Q: What does DFT (r2SCAN) give for the titanium gallium carbide Ti3GaC (space group Cmcm, #63)?
A: The volume per atom is 14.0 Å^3/atom.

Task: estimate the DFT (r2SCAN) result for AgGaS2 (silver gallium sulfide) (space group P3m1, #156).
Answer: volume per atom 18.8 Å^3/atom
Experimentally, AgGaS2 (I-42d) has a volume of 21.15 Å³/atom (diffraction).

Q: What does DFT (r2SCAN) give for AgZn4 (space group Immm)?
A: The volume per atom is 14.8 Å^3/atom.

Task: estimate the PET-OMat-S (machine-learned potential) result for the lanthanum nickel germanide LaNiGe2 (space group Pnma, #62).
Answer: volume per atom 19.7 Å^3/atom

Q: What does DFT (PBEsol) give for Ta2NbW2Mo4 (space group C2/m)?
A: The volume per atom is 16.1 Å^3/atom.

Q: What does DFT (r2SCAN) give for the yttrium hafnium phosphide YHfP2 (space group R-3m, #166)?
A: The volume per atom is 20.0 Å^3/atom.

Q: What does rev-vdW-DF2 give for the titanium tin tantalum selenide TiSn2TaSe8 (space group P2/m, #10)?
A: The volume per atom is 24.6 Å^3/atom.

Task: estimate the DFT (r2SCAN) result for spinel CdSc2S4.
Answer: volume per atom 22.4 Å^3/atom

Task: estimate the MEAM (force field) result for the Mn-Co compound MnCo5 (space group P4/mmm, #123).
Answer: volume per atom 11.2 Å^3/atom

Task: estimate the DFT (r2SCAN) result for the Ru-Ni-Ga compound RuNi2Ga3 (space group P4/mmm, #123).
Answer: volume per atom 12.5 Å^3/atom

Task: estimate the DFT (r2SCAN) result for ordered Cd0.4Zn0.6Se0.4Te0.6 (space group Cm, #8).
Answer: volume per atom 28.7 Å^3/atom

Q: What does DFT (PBEsol) give for ordered SrTe0.5S0.5 (space group P4/mmm, #123)?
A: The volume per atom is 31.7 Å^3/atom.

Q: What does r2SCAN+rVV10 give for the Ir-Co-Al compound IrCo2Al4 (space group R-3m, #166)?
A: The volume per atom is 13.3 Å^3/atom.

Q: What does PET-OMAD-S (machine-learned potential) give for the Sc-Rh-Cu compound ScRhCu2 (space group I4/mmm, #139)?
A: The volume per atom is 13.7 Å^3/atom.

Q: What does DFT (r2SCAN) give for Bi2ScS4Cl (space group C2/m, #12)?
A: The volume per atom is 24.0 Å^3/atom.

Task: estimate the hybrid DFT (HSE06) result for Ag2CdI4 (silver cadmium iodide) (space group I-42m, #121).
Answer: volume per atom 40.0 Å^3/atom